DFT results

monoclinic Y$_2$HfGeO$_7$ (010) [Cm], 4.6 Å film by DFT (PBE) -> ionisation energy 4.9 eV
cubic Hf$_3$N$_4$ [Fd$\bar{3}$m] by PET-MAD-S 1.6 (machine-learned potential) -> cell volume per atom 13 Å3/atom; vs experimental value: Hf3N4 (I-43d): volume = 10.75 Å³/atom (diffraction)